| Formula | Space group | System | experimental value | Functional | Remark | Result |
|---|---|---|---|---|---|---|
| In2SeS | - | sheet | - | PBEsol | - | electron affinity 4.43 eV |
| rhombohedral perovskite KNbO3 | - | uniaxially strained by +2% along [0001] | unstrained KNbO3 (Amm2): static permittivity = 700 (293 K, approximate value) | PBE | - | static permittivity 23.0 |
| LaYAlGaO6 | R3, rhombohedral | -1.5% biaxial strain parallel to (0001) | - | r²SCAN | - | mean electron mass 3.82 m_e |
| intermetallic GaAl2 | I4/mmm, tetragonal | - | - | PET-OMAD-S (machine-learned potential) | - | lowest optical phonon at the zone centre (negative if imaginary) 82.00 cm⁻¹ |
| InGa2Al3N6 (indium gallium aluminum nitride) | Pm, monoclinic | - | - | r²SCAN | - | mean distance from the N site to its 4 nearest neighbours 1.959 Å |
| MoVS4 | P-6m2 | -1% uniaxial strain along [1-100] | - | rev-vdW-DF2 | - | lattice constant a 3.142 Å; lattice constant c 12.09 Å; density 4.393 g/cm³; mean distance to the nearest neighbour 2.371 Å; shortest distance from V to its first shell of neighbours 2.343 Å; longest distance from V to its first shell of neighbours 2.351 Å |
| GaAlN2 | R3m | - | - | HSE06@PBE | - | calculated smallest direct gap 4.028 eV |
| Al5P4As | I-4, tetragonal | uniaxially strained by -2.4% along [001] | - | HSE06@PBE | - | calculated band gap 2.03 eV |
| RuCo3Si4 (ruthenium cobalt silicide) | R3, rhombohedral | (10-10) biaxial strain, ε∥ = +4.5%, ε⊥ = 0 | - | PBEsol | - | mean distance to the nearest neighbour 2.335 Å; shortest distance from Ru to its first shell of neighbours 2.385 Å; longest distance from Ru to its first shell of neighbours 2.909 Å |
| rocksalt TaC | Fm-3m, cubic | uniaxially strained by +2% along [111] | unstrained TaC (Fm-3m): volume = 11.04 Å³/atom (diffraction) | MS2 | - | volume 11.1 Å³/atom |
| intermetallic YFe3Sn2 | P-62m, hexagonal | - | - | PBE | - | energy of formation -0.13 eV/atom |
| Cd2SbBr | P3m1, trigonal | - | - | PBEsol | without LO-TO splitting | top optical phonon 176 cm-1 |
| TiSnSe4 (titanium tin selenide) | - | freestanding sheet | - | PBEsol | - | work function 5.77 eV |
| Ba2ZrTiO6 (barium zirconium titanium oxide) | P4/mmm, tetragonal | uniaxially strained by +1% along [001] | - | PET-OMAD-S (machine-learned potential) | - | volume 13.6 Å³/atom |
| In5Bi3 | R3m | - | In5Bi3 (tetragonal, I4/mcm): band gap = 0 eV (a metal, no gap) | LAK | - | calculated band gap 0.00 eV |
| Fe3SSe2 | P63/mmc | - | - | LDA | - | density of states within about 0.4 eV of the Fermi level 1.162 states/eV per atom; spin polarisation near the Fermi level -49.70 %; largest spin moment on one atom 2.711 μB |